First-principles data

DFT-r2SCAN run on CaScNi4 (F-43m) finished: magnetization M = 0.00 μ_B/atom
derived from diffusion Monte Carlo on cohesion (with LDA's fixed nodes, against r²SCAN+rVV10) run on AsSeI (P3m1) finished: decrease in cohesive energy E_coh with diffusion Monte Carlo (DMC) = 0.25 eV per atom
r²SCAN+rVV10 run on LuCuOSe (P4/nmm) finished: calculated band gap = 1.62 eV
r²SCAN+U run on Na₂Cd₂O₃ (Imma) finished: magnetization M = 0.00 μ_B/atom
r²SCAN+rVV10 run on FeOCl (Pca21) finished: E_form = -1.40 eV per atom [experiment: FeOCl (Pmmn): formation enthalpy = -97.65 kcal/mol, or -1.412 eV/atom (298 K)]
DFT-r2SCAN run on ZnSi₄P₄Br₂ (R3̄m) finished: magnetization M = 0.00 μ_B/atom
DFT-r2SCAN run on Sc₂Co₃Si (P6₃/mmc) finished: Fermi-level density of states normalized to its average on the emptier side = 0.93, electronic density of states (DOS) averaged over the emptier side = 0.73 per eV per atom
DFT-PBE run on Rb₂PtAs₂ (Cmcm) finished: density = 5.34 g/cm³, formation energy with respect to competing phases = -133 meV per atom, cohesive energy per atom = 3.10 eV per atom
DFT-r2SCAN run on Rb₂PH₂ (Imm2) finished: density = 2.44 g/cm³, cohesive energy per atom = 2.24 eV per atom
r²SCAN+U run on BeMnSiO₄ (I2₁2₁2₁) finished: density = 3.82 g/cm³
r²SCAN+rVV10 run on Li2MgSiSe4 (Pc) finished: density = 3.38 g/cm³, formation energy with respect to competing phases = -15 meV per atom, cohesive energy per atom = 3.71 eV per atom
an optimally tuned hybrid (PBE-based) run on LuAgF₄ (P6̄) finished: tuned short-range Fock exchange fraction α = 48.0 %, spread of the Wannier function used for tuning = 1.53 Å²
DFT-r2SCAN run on ordered In₀.₅Ga₀.₅Te (P3̄m1) finished: density = 5.27 g/cm³, formation energy with respect to competing phases = 25 meV per atom, cohesive energy per atom = 2.88 eV per atom
DFT-r2SCAN run on MnVS2 (P63mc) finished: max. atomic moment = 4.24 μB, spontaneous magnetization = 0.00 T, energetic preference for ferromagnetism over the lowest-lying alternative ordering = -182 meV per magnetic atom
r²SCAN+rVV10 run on PtBrCl (Pmn21) finished: density = 7.05 g/cm³, formation energy with respect to competing phases = 66 meV per atom, cohesive energy per atom = 3.35 eV per atom
r²SCAN+U run on Mn₂O₃ (Immm) finished: average volume per atom = 10.6 Å^3/atom [experiment: Mn2O3 (Ia-3): volume = 10.43 Å³/atom (diffraction)]